Simulation summary

PET-OMat-S (machine-learned potential) predicts that Cu2HfSc in No. 139 has an elastic stiffness c44 of 53.53 GPa, a ν_VRH of 0.327, a polycrystalline longitudinal sound velocity of 4.378 km/s, a transverse sound velocity vt of the polycrystalline aggregate of 2.222 km/s and an elastic Debye temperature θD of 288.3 K. SevenNet-0 (machine-learned potential) gives GdH6Rh in No. 166 an elastic stiffness c44 of 14.93 GPa, a ν_VRH of 0.371, a polycrystalline longitudinal sound velocity of 3.786 km/s, a transverse sound velocity vt of the polycrystalline aggregate of 1.714 km/s and an elastic Debye temperature θD of 276.7 K. PET-OMAD-S (machine-learned potential) gives Ga4Al2BSb7 in R3m an elastic stiffness c44 of 25.16 GPa, a ν_VRH of 0.273, a Vickers hardness HV from an empirical formula of 4.291 GPa, a polycrystalline longitudinal sound velocity of 4.168 km/s, a transverse sound velocity vt of the polycrystalline aggregate of 2.328 km/s and an elastic Debye temperature θD of 257.0 K. PET-OMat-S (machine-learned potential) predicts that Ti3CuN in P63/mmc has an elastic stiffness c44 of 22.37 GPa, a ν_VRH of 0.351, a polycrystalline longitudinal sound velocity of 6.233 km/s, a transverse sound velocity vt of the polycrystalline aggregate of 2.984 km/s and an elastic Debye temperature θD of 419.6 K. MACE-MPA-0 (machine-learned potential) predicts that Ba3OSe2 in No. 164 has an elastic stiffness c44 of 25.31 GPa, a ν_VRH of 0.328, a polycrystalline longitudinal sound velocity of 3.412 km/s, a transverse sound velocity vt of the polycrystalline aggregate of 1.726 km/s and an elastic Debye temperature θD of 182.3 K. PBEsol predicts that AlPtSn in No. 216 has an elastic stiffness c44 of 38.65 GPa, a direction-averaged Drude plasma frequency of 7.000 eV, a bulk resistivity × MFP, directional mean of 10.65 10⁻¹⁶ Ω m², a ν_VRH of 0.370, a polycrystalline longitudinal sound velocity of 4.234 km/s and a transverse sound velocity vt of the polycrystalline aggregate of 1.925 km/s. PBEsol gives Al6N2P3As in P3m1 an elastic stiffness c44 of 38.85 GPa, a ν_VRH of 0.311, a Vickers hardness HV from an empirical formula of 6.366 GPa, a polycrystalline longitudinal sound velocity of 7.312 km/s, a transverse sound velocity vt of the polycrystalline aggregate of 3.828 km/s and an elastic Debye temperature θD of 493.8 K. PET-OMAD-S (machine-learned potential) predicts that CuNiSn in No. 139 has an elastic stiffness c44 of 62.35 GPa, a ν_VRH of 0.338, a polycrystalline longitudinal sound velocity of 4.554 km/s, a transverse sound velocity vt of the polycrystalline aggregate of 2.254 km/s and an elastic Debye temperature θD of 309.7 K. MACE-MPA-0 (machine-learned potential) predicts that SrTaO3 in P4/mbm has an elastic stiffness c44 of 48.48 GPa, a ν_VRH of 0.325, a polycrystalline longitudinal sound velocity of 5.749 km/s, a transverse sound velocity vt of the polycrystalline aggregate of 2.927 km/s and an elastic Debye temperature θD of 411.5 K. PBEsol gives Al5PBi2Sb2 in R3m an elastic stiffness c44 of 24.07 GPa, a ν_VRH of 0.281, a polycrystalline longitudinal sound velocity of 4.277 km/s, a transverse sound velocity vt of the polycrystalline aggregate of 2.361 km/s and an elastic Debye temperature θD of 256.9 K. r²SCAN gives scheelite-type BaMoO4 in I41/a an elastic stiffness c44 of 28.99 GPa, a highest phonon frequency at q = 0 for the cell used in the calculation of 902.0 cm-1, a ν_VRH of 0.321, a polycrystalline longitudinal sound velocity of 4.476 km/s, a transverse sound velocity vt of the polycrystalline aggregate of 2.296 km/s and an elastic Debye temperature θD of 299.2 K. Experiment gives it a Debye temperature of 295 K (calorimetric, relaxation calorimetry at very low temperatures). PBEsol gives F6FeRh in No. 148 an elastic stiffness c44 of 56.45 GPa, a largest single-site spin moment (m_max) of 3.886 μB, a ν_VRH of 0.123, a polycrystalline longitudinal sound velocity of 4.158 km/s, a transverse sound velocity vt of the polycrystalline aggregate of 2.725 km/s and an elastic Debye temperature θD of 384.2 K. Stillinger-Weber (force field) predicts that Hg5SeTe4 in No. 82 has an elastic stiffness c44 of 18.39 GPa, a ν_VRH of 0.346, a polycrystalline longitudinal sound velocity of 2.808 km/s, a transverse sound velocity vt of the polycrystalline aggregate of 1.363 km/s and an elastic Debye temperature θD of 142.9 K. PBEsol predicts that HfPtSi in No. 216 has an elastic stiffness c44 of 86.68 GPa, a ν_VRH of 0.322, a polycrystalline longitudinal sound velocity of 4.738 km/s, a transverse sound velocity vt of the polycrystalline aggregate of 2.426 km/s and an elastic Debye temperature θD of 306.9 K. PET-MAD-S 1.6 (machine-learned potential) gives O4PtSe in No. 82 an elastic stiffness c44 of 29.59 GPa, a ν_VRH of 0.229, a polycrystalline longitudinal sound velocity of 3.961 km/s, a transverse sound velocity vt of the polycrystalline aggregate of 2.350 km/s and an elastic Debye temperature θD of 326.4 K. MACE-MPA-0 (machine-learned potential) predicts that H2HfSe in No. 160 has an elastic stiffness c44 of 67.23 GPa, a ν_VRH of 0.153, a polycrystalline longitudinal sound velocity of 4.487 km/s, a transverse sound velocity vt of the polycrystalline aggregate of 2.872 km/s and an elastic Debye temperature θD of 411.7 K.